DFT results

When 3C-SiC (under biaxial strain of +1% in the (111) plane) is calculated with WC, the volume is 10.5 Å3/atom. Measurements on unstrained SiC (F-43m) find a volume of 10.35 Å³/atom (diffraction).